compound & space group & lab value & theory & volume per atom [Å^3/atom] \\
\hline
LiPd2Al & Fm-3m & - & PBE & 13.7 \\
Mn$_3$P & I-4, No. 82 & volume = 12.13 Å³/atom (diffraction) & r2SCAN & 13.0 \\
NiHoSi & Pnma, No. 62 & - & r2SCAN & 16.6 \\
CrRbF$_4$ & C2/c, No. 15 & - & r2SCAN+U & 14.8 \\
Cr$_2$Cs$_2$Cl$_5$F & Cc, No. 9 & - & r2SCAN+U+rVV10 & 26.1 \\
TlSe-type TlS & - & volume = 25.76 Å³/atom (diffraction) & r2SCAN+rVV10 & 25.8 \\
Ta3W2C4 & P-3m1 & - & r2SCAN & 11.6 \\
BeLiSb & P6$_3$mc, No. 186 & volume = 16.78 Å³/atom (diffraction) & PBE & 17.0 \\
Cs2PoBr6 & Fm-3m & volume = 36.87 Å³/atom (diffraction) & r2SCAN+rVV10 & 36.5 \\
ordered MnSb$_{0.75}$As$_{0.25}$ & P-6m2, No. 187 & - & r2SCAN & 20.7 \\
AgTbBaTe$_3$ & Cmcm, No. 63 & - & r2SCAN & 32.9 \\
Cr$_2$MnSe$_4$ & C2/m, No. 12 & - & r2SCAN & 20.5 \\